{"formula": "HgZnSe₂", "sg": "P3m1", "case": "(112̄0)-oriented surface, t_film = 4.2 Å", "xc": "LDA", "ionization energy [eV]": 6.08}
{"formula": "GeCSi₄", "sg": "P1̄", "case": "(110)-oriented surface, t_film = 9.2 Å", "xc": "r2SCAN", "surface energy [J/m2]": 2.06}
{"formula": "alpha-molybdenum ditelluride", "xc": "SevenNet-l3i5 (machine-learned potential)", "remark": "doubtful: it includes the strain energy of another functional's geometry", "ΔHf [eV per atom]": -0.30, "observed": "MoTe2 (P21/m): formation enthalpy -84 kJ/mol (powder, 298.15 K, quoted from O'Hare and Hope)"}
{"formula": "GeBi₃SbTe₇", "sg": "P3m1", "case": "neutral Oᵢ, 36-atom simulation cell", "xc": "LDA", "calculated largest gap near EF [eV]": 0.374, "calculated highest occupied to lowest unoccupied eigenvalue gap [eV]": 0.374}
{"formula": "Cu2WP2Cl2", "case": "neutral Cl vacancy in a sheet, 28-atom cell", "xc": "r²SCAN+rVV10", "total magnetic moment per cell [μ_B]": 1, "maximum spin magnetic moment on a single atom [μ_B]": 0.334}
{"formula": "SnGeSe₄", "sg": "P2₁/c", "xc": "PBEsol", "ΔHf [eV per atom]": -0.15}
{"formula": "TiMoC", "sg": "P3m1", "xc": "LDA", "calculated VBM–CBM gap [eV]": 0.00}
{"formula": "hexagonal tantalum disilicide", "case": "(0001)-oriented surface, t_film = 10.9 Å", "xc": "PW91", "remark": "doubtful: it includes the strain energy of another functional's geometry", "surface energy [J/m2]": 2.35}
{"formula": "Heusler Ru₂FeSn", "case": "neutral Fe_Sn, supercell size: 32 atoms, reference: pure elements", "xc": "PBEsol", "E_form [eV]": 1.13}
{"formula": "Nb₅VN₃", "sg": "Cm", "case": "(010)-oriented surface, t_film = 9.1 Å", "xc": "PBE", "DOS within ~0.2 eV of EF [states/eV per atom]": 0.772}
{"formula": "YHo₃N₄", "sg": "Pm3̄m", "xc": "PET-OMat-S (machine-learned potential)", "bulk modulus [GPa]": 157}
{"formula": "SnSTe", "sg": "P3m1", "xc": "vdW-DF-cx", "DOS within ~0.2 eV of EF [states/eV per atom]": 0.343}
{"formula": "TiCrN2", "sg": "P4/mmm", "case": "(110) surface, 6.2 Å film", "xc": "PBEsol", "work function φ [eV]": 3.50}
{"formula": "GeSiO₄", "sg": "Pmn2₁", "case": "(100)-oriented surface, t_film = 7.0 Å", "xc": "PBE0@PBE", "calculated Eg^dir [eV]": 3.667}
{"formula": "CuGaPCl", "sg": "R3m", "case": "(112̄0)-oriented surface, t_film = 7.7 Å", "xc": "revPBE+D3(BJ)", "EA [eV]": 3.31}
{"formula": "Zr₃Ti₂Si₃", "sg": "P6₃/mcm", "xc": "r2SCAN", "DOS within ~0.4 eV of EF [states/eV per atom]": 0.543}
{"formula": "TaS2", "sg": "R-3m", "case": "sheet, 2 layers", "xc": "PBE+D3(BJ)", "cleavage energy Ecl [J/m2]": 0.61}
{"formula": "Al2Ga2SbAs3", "sg": "Cmm2", "xc": "SCAN", "direction-averaged hole mass mh (harmonic mean) [m₀]": 0.146, "Al₄SbAs₃–Ga₄SbAs₃ mixing energy (P4̄3m endmembers as reference) [meV atom⁻¹]": 3.772}
{"formula": "RuFe", "sg": "Pm3̄m", "case": "(110)-oriented surface, t_film = 4.2 Å", "xc": "PBE", "mean NN distance [Å]": 2.525, "separation of the film's two opposite outermost atomic planes [Å]": 2.449, "minimum nearest-neighbour distance [Å]": 2.525}
{"formula": "monoclinic barium bismuthate", "sg": "C2/m", "xc": "PBE", "ΔHf [eV per atom]": -1.81}
{"formula": "corundum-type In2O3", "sg": "R-3c", "case": "(0001) surface, 9.7 Å film", "xc": "HSE06@PBE", "EA [eV]": 4.68, "observed": "In2O3 (Ia-3): electron affinity 4.45 eV"}
{"formula": "MgSiN2", "sg": "R3m", "xc": "PET-OMat-S (machine-learned potential)", "V/N [Å3/atom]": 11.1}
{"formula": "zinc-blende gallium(III) nitride", "sg": "F4̄3m", "case": "(110)-oriented surface, t_film = 6.4 Å", "xc": "PBE+D3(BJ)", "EA [eV]": 4.23, "observed": "GaN (P63mc): electron affinity 4.1 eV (n-type)"}
{"formula": "WC-type molybdenum mononitride", "sg": "P6̄m2", "xc": "PBE", "DOS within ~0.4 eV of EF [states/eV per atom]": 0.565}
{"formula": "B1 magnesia", "case": "neutral V_Mg, 54-atom simulation cell", "xc": "r2SCAN", "average nearest-neighbor outward relaxation at the defect site [Å]": 0.106, "largest displacement of a host atom [Å]": 0.106}
{"formula": "Al2AsSb", "sg": "P3m1", "case": "(11-20) surface, 4.2 Å film", "xc": "HSE06@PBE", "ionization energy [eV]": 5.82}
{"formula": "cinnabar (mercuric sulfide)", "case": "(101̄0)-oriented surface, t_film = 4.8 Å", "xc": "PBEsol", "remark": "doubtful: a label or description may not fit the structure that was computed", "calculated VBM–CBM gap [eV]": 1.35, "observed": "bulk HgS (P3221): band gap 2.0 eV"}
{"formula": "GaAlAs2", "sg": "P3m1", "case": "neutral As vacancy (site 4 of 6), 48-atom cell, from the pure elements", "xc": "PBE", "remark": "doubtful: it includes the strain energy of another functional's geometry", "E_form [eV]": 3.41}
{"formula": "Si₂GeO₆", "sg": "C2", "xc": "PBE", "ρ [g/cc]": 3.038, "mean NN distance [Å]": 1.645, "unit cell dimension a [Å]": 8.807, "lattice parameter b [Å]": 5.005, "c [Å]": 5.575, "conventional-cell β [°]": 90.68}
{"formula": "SrCaTiSnO₆", "sg": "Pmmm", "xc": "MACE-MPA-0+D3(BJ) (machine-learned potential)", "maximum zone-centre vibrational frequency of the computational cell [cm^-1]": 806.6}
{"formula": "In2CO", "sg": "R3m", "case": "(11-20) surface, 7.4 Å film", "xc": "PBE", "ionization energy [eV]": 4.82}
{"formula": "TiVSi₄", "sg": "F222", "xc": "PET-MAD-S 1.6 (machine-learned potential)", "ΔHf [eV per atom]": -0.48}